Calculated properties

mBEEF run on trigonal Zn6S2Se3Te (P3m1) finished: computed minimum vertical band gap = 0.970 eV
hybrid DFT (HSE06) run on rhombohedral Cd5SSe3Te (R3m) finished: computed minimum vertical band gap = 0.804 eV
HSE03+SOC run on tetragonal barium tungsten oxide, external pressure of 6 GPa finished: computed minimum vertical band gap = 6.088 eV
WC run on NbRhSn (F-43m) finished: computed minimum vertical band gap = 0.876 eV
hybrid DFT (HSE06) run on trigonal CdSn2Se2Te (P3m1), +3% (0001) biaxial strain finished: computed minimum vertical band gap = 0.433 eV, total energy per atom referenced to zero strain = 10.98 meV per atom, average in-plane stress (tensile positive) = 2.089 GPa
HSE06+D3(BJ) run on monoclinic silver tetrachloroaurate (AgAuCl4) (C2/c), -1% (001) biaxial strain finished: computed minimum vertical band gap = 1.927 eV, total energy per atom referenced to zero strain = 0.309 meV per atom, average in-plane stress (tensile positive) = -0.200 GPa
DFT (PBEsol) run on trigonal CaAl2C2 (P-3m1), external pressure of 8 GPa finished: computed minimum vertical band gap = 1.896 eV
vdW-DF3-opt1 run on hexagonal calcium monotelluride (CaTe) (P63/mmc), +1.5% strain applied along the [1-100] axis finished: computed minimum vertical band gap = 1.802 eV
hybrid DFT (HSE06) run on Cu2CdSnSeTe3 (Cm), -1.5% uniaxial strain along [010] finished: computed minimum vertical band gap = 0.696 eV, total energy per atom referenced to zero strain = 1.225 meV per atom, uniaxial stress σ (positive in tension) = -0.901 GPa
CAM-B3LYP run on CdI2-type hafnium(IV) selenide, -1% strain applied along the [11-20] axis finished: computed minimum vertical band gap = 4.707 eV [expt.: unstrained HfSe2 (1T, P-3m1): smallest direct gap 2.02 eV (reflectivity)]
M08-HX run on Mg2Pb3S3Se2 (R-3m) finished: computed minimum vertical band gap = 3.622 eV
HSE06+D3(BJ) run on trigonal SnPtSSe3 (P3m1) finished: computed minimum vertical band gap = 1.563 eV
hybrid DFT (HSE06) run on HgZn3SeTe3 (Pmm2), +2.25% shear strain between [100] and [010] finished: computed minimum vertical band gap = 1.212 eV, total energy per atom referenced to zero strain = 0.659 meV per atom, shear component of the stress tensor = 0.325 GPa
r²SCAN+D3(BJ)-ATM run on monoclinic LuScNb2O8 (Cm) finished: computed minimum vertical band gap = 4.027 eV
HSEsol run on monoclinic Cu2ZnSiO4 (C2/m) finished: computed minimum vertical band gap = 3.093 eV
r²SCAN0 run on triclinic ZnInAlSe3Te (P1) finished: computed minimum vertical band gap = 3.039 eV
WC run on NaLuTe2 (R-3m), on the lattice of NaLaTe2 finished: computed minimum vertical band gap = 1.927 eV
GW (G₀W₀@r²SCAN) run on tetragonal MgZnCdHgSe4 (I-4) finished: computed minimum vertical band gap = 1.830 eV
sX-LDA run on emplectite CuBiS2, -1.6% strain applied along the [001] axis finished: computed minimum vertical band gap = 1.407 eV [expt.: unstrained CuBiS2 (Pnma): band gap 1.65 eV (approximate value)]
HISS+SOC run on CsICl6 (R-3m) finished: computed minimum vertical band gap = 2.613 eV
hybrid DFT (HSE06) run on wurtzite ZnTe (P63mc), +2.25% shear strain between [1-100] and [11-20] finished: computed minimum vertical band gap = 2.135 eV, total energy per atom referenced to zero strain = 1.399 meV per atom, shear component of the stress tensor = 0.533 GPa [expt.: ZnTe (P63mc): band gap 2.3 eV (nanostructure, micro-photoluminescence of single nanowires at room temperature)]
hybrid DFT (HSE06) run on trigonal CaHgZnS3 (P3m1) finished: computed minimum vertical band gap = 1.637 eV
GW (G₀W₀@r²SCAN) run on monoclinic Au3AlGa2O6 (C2/m), lattice fixed to that of Ag3AlGa2O6 finished: computed minimum vertical band gap = 1.611 eV
hybrid DFT (HSE06) run on trigonal NaInZrF6 (P312), lattice fixed to that of NaInTiF6 finished: computed minimum vertical band gap = 5.491 eV
hybrid DFT (HSE06) run on Lu2CN2O2 (P-3m1) finished: computed minimum vertical band gap = 5.213 eV
hybrid DFT (HSE06) run on tetragonal chalcocite (dicopper sulfide) finished: computed minimum vertical band gap = 1.551 eV [expt.: Cu2S (γ): smallest direct gap 1.7 eV (film, 300 K, transmission and reflection)]
hybrid DFT (HSE06) run on orthorhombic Pb2SnSTeSe (Imm2) finished: computed minimum vertical band gap = 0.520 eV
B1WC run on trigonal WSTe (P-3m1), +1.6% (0001) biaxial strain finished: computed minimum vertical band gap = 2.025 eV
MN12-SX run on hexagonal NaZnAs (P-6m2) finished: computed minimum vertical band gap = 1.071 eV
vdW-DF3-opt1 run on orthorhombic K2AgSb (Cmcm), uniaxial strain ∥ [100]: -2.25%, transverse dimensions constant finished: computed minimum vertical band gap = 1.301 eV
evGW@r²SCAN run on tetragonal GeSi4 (I-4m2) finished: computed minimum vertical band gap = 1.146 eV
PBE0+SOC run on Rb2PdS2 (Immm), -0.5% uniaxial strain along [100] finished: computed minimum vertical band gap = 3.588 eV